Computed values

Compound & Space group & System & observed & Method & Remark & Volume per atom [A^3/atom] \\
\hline
CrRh3 & Pm-3m & +3.6% uniaxial strain along [111] & - & SevenNet-0 (machine-learned potential) & - & 14.0 \\
gamma-MnS & P6₃mc, No. 186 & at a pressure of 1 GPa & MnS (F-43m) at ambient pressure: volume 21.95 Å³/atom (diffraction) & BLYP & not the ground state & 23.3 \\
PbZrP₂O₈ & C2/m, No. 12 & - & - & hybrid DFT (HSE06) & - & 14.4 \\
CoSn & Pm-3m & - & - & SevenNet-0 (machine-learned potential) & - & 15.5 \\
VTe₂ & P6₃mc, No. 186 & under biaxial strain of +1.5% in the (0001) plane & unstrained VTe2 (C2/m): volume 24.47 Å³/atom (diffraction) & r2SCAN+rVV10 & doubtful & 26.6 \\
Y₂CdS₄ thiospinel & - & - & - & SevenNet-0 (machine-learned potential) & - & 25.9 \\
NaGaS2 & I-42d & - & - & hybrid DFT (HSE06) & - & 23.0 \\
CdS & R3̄m, No. 166 & - & CdS (F-43m): volume 24.81 Å³/atom (diffraction) & r2SCAN+D3(BJ) & - & 24.5 \\
Hf₂Sn & I4/mmm, No. 139 & under biaxial strain of -1.5% in the (001) plane & - & DFT-PBEsol & - & 20.8 \\
CsNa₂SbSe₄ & I4̄2m, No. 121 & uniaxial strain ε = -0.8% along [100] & - & MACE-MPA-0 (machine-learned potential) & - & 35.4 \\
Mg2PtGaO6 & R3 & - & - & DFT (r2SCAN) & - & 10.2 \\
RuSi & Pmmn, No. 59 & - & - & DFT (r2SCAN) & - & 13.2 \\
B4As3N & P-43m & - & - & DFT (LDA) & - & 11.1 \\
Cd₂ZnWO₆ & P2₁/c, No. 14 & - & - & DFT (r2SCAN) & - & 11.6 \\
WMo2SiN2 & P4mm & - & - & DFT (r2SCAN) & - & 11.8 \\
CH4N2Te & Pnma & - & - & r2SCAN+D3(BJ) & - & 13.6 \\
CsLaTa2O6 & Fm-3m & - & - & SCAN & - & 13.5 \\
Cu2Mn2TeO6 & C2/m & - & - & DFT (r2SCAN) & not the ground state & 13.9 \\
ordered Cd₀.₈Zn₀.₂S & I4̄m2, No. 119 & - & - & DFT (r2SCAN) & - & 24.2 \\
ordered Si₀.₅Sn₀.₅ & P4₁22, No. 91 & - & - & rVV10 & - & 28.1 \\
Al₂TaC₂ & Immm, No. 71 & at a pressure of 3 GPa & - & DFT (r2SCAN) & - & 11.7 \\
Ba₂FeNbO₆ & P4/mmm, No. 123 & P4/mmm-ordered, unlike-pair fraction 67% & - & DFT-PBEsol & - & 13.0 \\
Tl2Li2SeTe & P4mm & - & - & hybrid DFT (HSE06) & - & 26.5 \\
NbVS₅ & P4/nmm, No. 129 & - & - & DFT-PBEsol & - & 23.4 \\